{"compound": "rhombohedral O₂RbTl", "space_group": "R3̄m", "method": "r2SCAN", "atomic volume [A^3/atom]": 16.9}
{"compound": "matlockite (lead chloride fluoride)", "space_group": "P4/nmm", "measured": "volume 20.32 Å³/atom (diffraction)", "method": "r2SCAN", "atomic volume [A^3/atom]": 20.4}
{"compound": "hexagonal NbSSe", "space_group": "P6₃mc", "method": "LDA", "atomic volume [A^3/atom]": 18.9}
{"compound": "orthorhombic C₂IrY", "space_group": "Amm2", "method": "PBEsol", "atomic volume [A^3/atom]": 13.2}
{"compound": "monoclinic Ir₁₅Li₂Mo₃", "space_group": "P2/m", "method": "r2SCAN", "atomic volume [A^3/atom]": 14.1}
{"compound": "cubic Cl₆LiRb₂Sb", "space_group": "Fm3̄m", "method": "r²SCAN+rVV10", "atomic volume [A^3/atom]": 27.2}
{"compound": "tetragonal As₂NbSc", "space_group": "I4₁/amd", "method": "r2SCAN", "atomic volume [A^3/atom]": 19.0}
{"compound": "Zr5Ir3N", "space_group": "I4/mcm", "method": "r2SCAN", "atomic volume [A^3/atom]": 18.2}